layered hexagonal MgMoN₂
functional: r2SCAN, Reuss's bound at 300 K
bulk modulus (Reuss bound) at 300 K calculated with r²SCAN: 253.9 GPa

WFe2 [P63/mmc]
functional: r2SCAN, Reuss's bound at 300 K
bulk modulus (Reuss bound) at 300 K calculated with r²SCAN: 218.1 GPa

RhCu₈ [#139]
functional: r2SCAN, Reuss's bound at 300 K
bulk modulus (Reuss bound) at 300 K calculated with r²SCAN: 162.5 GPa

perovskite SrBiO₃
functional: r2SCAN, Reuss's bound at 300 K
bulk modulus (Reuss bound) at 300 K calculated with r²SCAN: 115.5 GPa

NaHgPO₄ [#63]
functional: r2SCAN, Reuss's bound at 300 K
bulk modulus (Reuss bound) at 300 K calculated with r²SCAN: 59.5 GPa

TiCoRuAl [#216]
functional: r2SCAN, Reuss's bound at 300 K
bulk modulus (Reuss bound) at 300 K calculated with r²SCAN: 209.7 GPa

Li₃Al₂ [#166]
functional: r2SCAN, Reuss's bound at 300 K
bulk modulus (Reuss bound) at 300 K calculated with r²SCAN: 35.3 GPa

Pd₅PbAs [#123]
functional: r2SCAN, Reuss's bound at 300 K
bulk modulus (Reuss bound) at 300 K calculated with r²SCAN: 136.1 GPa

La₂NiSnO₆ [#14]
functional: r2SCAN, Reuss's bound at 300 K
bulk modulus (Reuss bound) at 300 K calculated with r²SCAN: 151.9 GPa

stannite Cu2CdSiTe4 [I-42m]
functional: r2SCAN+rVV10, Reuss's bound at 300 K
bulk modulus (Reuss bound) at 300 K calculated with r²SCAN: 54.6 GPa

monoclinic AlNbO₄
functional: r2SCAN, Reuss's bound at 300 K
bulk modulus (Reuss bound) at 300 K calculated with r²SCAN: 187.2 GPa

hexagonal OsB
functional: r2SCAN, Reuss's bound at 300 K
bulk modulus (Reuss bound) at 300 K calculated with r²SCAN: 359.7 GPa
experiment: bulk modulus = 431 GPa (powder)

K2NaInSb2 [Cmce]
functional: r2SCAN+rVV10, Reuss's bound at 300 K
bulk modulus (Reuss bound) at 300 K calculated with r²SCAN: 20.7 GPa

Mg2Pd5 [C2/m]
functional: r2SCAN, Reuss's bound at 300 K
bulk modulus (Reuss bound) at 300 K calculated with r²SCAN: 126.8 GPa

Ti₃MoGa₂ [#164]
functional: r2SCAN, Reuss's bound at 300 K
bulk modulus (Reuss bound) at 300 K calculated with r²SCAN: 147.5 GPa

Ca₂LaRuO₆ [#7]
functional: r2SCAN+rVV10, Reuss's bound at 300 K
bulk modulus (Reuss bound) at 300 K calculated with r²SCAN: 139.7 GPa